tetragonal TaNbCo$_4$Al$_6$ (space group I4/mmm), -1% equibiaxial strain in (100) | DFT-PBEsol | density of states within about 0.4 eV of the Fermi energy: 0.516 states/eV per atom | E(ε) − E(0): 2.592 meV per atom | ⟨σ$_∥$⟩ (tension positive): -3.249 GPa
tetragonal CsRbCaCl$_2$Br$_2$ (space group I4mm) | DFT (r2SCAN) | CBM effective mass: 0.40 m_e
SnSi2O6 (space group Ima2) | hybrid DFT (HSE06) | computed lowest direct band-gap energy E$_{dir}$: 5.322 eV
tetragonal Pd$_5$Ag$_4$ (space group I4/mmm) | SG4 | density of states within about 0.4 eV of the Fermi energy: 0.704 states/eV per atom
orthorhombic WMoRu$_5$Rh (space group Amm2) | SevenNet-0 (machine-learned potential) | volume per atom: 14.4 Å^3/atom
ScGe2SbSe4S (space group Cm) | DFT (r2SCAN) | enthalpy of formation: -0.68 eV/atom
tetragonal FrCsAt$_2$ (space group P4/mmm), +0.8% equibiaxial strain in (001) | r2SCAN+rVV10+SOC | E(ε) − E(0): 0.521 meV per atom | ⟨σ$_∥$⟩ (tension positive): 0.201 GPa
orthorhombic BaAgAsO$_4$ (space group Cmcm) | r2SCAN+D3(BJ)-ATM | CBM effective mass: 0.38 m_e
ilmenite-type CaSnO$_3$, -2% equibiaxial strain in (0001) | DFT-PBEsol | computed lowest direct band-gap energy E$_{dir}$: 3.590 eV
monoclinic CsRbH$_2$S$_2$ (space group Pm) | PET-OMat-S (machine-learned potential) | lowest optical phonon frequency at Γ (imaginary shown as negative): 34.46 cm⁻¹
Al3P2Sb (space group Imm2) | DFT (r2SCAN) | B$_0$: 77 GPa
zinc-blende CdO, external pressure of 9 GPa | hybrid DFT (HSE06) | computed lowest direct band-gap energy E$_{dir}$: 1.006 eV [lab value: CdO (rocksalt, Fm-3m) at ambient pressure: smallest direct gap 2.3 eV (optical band gap)]
monoclinic CaSiGeO$_5$ (space group C2/c) | AM05 | CBM effective mass: 0.48 m_e
zinc-blende AlN | DFT (r2SCAN) | isotropic average of the lattice thermal conductivity tensor at 300 K: 314.9 W/m-K | average lattice thermal conductivity of the isotopically pure crystal at 300 K: 315.5 W/m-K [lab value: AlN (P63mc): thermal conductivity 180 W/(m K) (ceramic, sintered)]
TiCu4Al3 (space group I4/mmm) | MACE-MPA-0 (machine-learned potential) | B$_0$: 129 GPa
cubic RuCo$_2$Ga (space group Fm$\bar{3}$m), keeping the FeCo$_2$Ga lattice | DFT-PBEsol | lowest optical phonon frequency at Γ (imaginary shown as negative): 213.8 cm⁻¹
rhombohedral HfSn$_2$S$_6$ (space group R$\bar{3}$), external pressure of 2 GPa | r2SCAN+D3(BJ) | lattice constant a: 6.294 angstrom | unit-cell parameter c: 17.15 angstrom | mass density: 5.149 g/cm3 | average nearest-neighbor distance: 2.553 angstrom | minimum first-shell distance around S: 2.553 angstrom | longest center-to-vertex distance in the S coordination polyhedron: 2.557 angstrom
L21 Zr$_2$TiAl | DFT-PBEsol | lowest optical phonon frequency at Γ (imaginary shown as negative): 150.9 cm⁻¹
tetragonal Ba$_2$HFCl$_2$ (space group P$\bar{4}$m2) | HSE12 | computed band-gap energy: 5.43 eV
rhombohedral MgLaLuSiO$_6$ (space group R3) | BEEF-vdW | volume per atom: 11.1 Å^3/atom
rhombohedral Ba$_2$LiO$_2$Br (space group R$\bar{3}$m) | DFT-PBEsol (remark: without LO-TO splitting) | highest phonon wavenumber at q = 0 (without LO–TO splitting): 794 cm⁻¹
tetragonal MoPt$_3$Cu$_2$ (space group P4/mmm) | optB88-vdW | density of states within about 0.2 eV of the Fermi energy: 0.626 states/eV per atom
wurtzite ZnSe (space group P6$_3$mc), -3% equibiaxial strain in (10$\bar{1}$0) | DFT-PBEsol (remark: without LO-TO splitting) | highest phonon wavenumber at q = 0 (without LO–TO splitting): 235 cm⁻¹ [lab value: unstrained ZnSe (zinc blende, F-43m): highest zone-centre phonon 205 cm⁻¹ (powder, 300 K, Raman scattering)]
trigonal SrBi$_2$O$_6$ (space group P$\bar{3}$1m), +3% equibiaxial strain in (10$\bar{1}$0) | SCAN+rVV10 | volume per atom: 16.5 Å^3/atom [lab value: unstrained SrBi2O6 (P-31m): volume 15.77 Å³/atom (diffraction)]
tetragonal NbCuRhAl (space group P4mm) | WC (remark: doubtful: it includes the strain energy of another functional's geometry) | enthalpy of formation: -0.43 eV/atom
tetragonal Ag$_3$Pt (space group I4/mmm) | DFT-PBEsol | volume per atom: 16.1 Å^3/atom
cubic SrLa$_2$O$_4$ (space group Fd$\bar{3}$m) | DFT (LDA) | computed band-gap energy: 3.61 eV
rhombohedral In$_2$GaAlSb$_4$ (space group R3m) | DFT (r2SCAN) | enthalpy of formation: -0.22 eV/atom
Rb2GaScO4 (space group P2/m) | DFT-PBEsol | CBM effective mass: 0.34 m_e
GeSiC (space group P3m1), -3% uniaxial strain along [0001] | mBEEF | density of states within about 0.2 eV of the Fermi energy: 0.160 states/eV per atom
tetragonal BaAg$_2$Pb$_2$ (space group I4/mmm) | rev-vdW-DF2 | density of states within about 0.2 eV of the Fermi energy: 0.384 states/eV per atom
trigonal W$_2$TiSiC$_4$ (space group P3m1) | DFT (r2SCAN) | lattice constant a: 3.203 angstrom | unit-cell parameter c: 11.01 angstrom | mass density: 8.346 g/cm3 | average nearest-neighbor distance: 1.957 angstrom | minimum first-shell distance around W: 1.971 angstrom | longest center-to-vertex distance in the W coordination polyhedron: 2.058 angstrom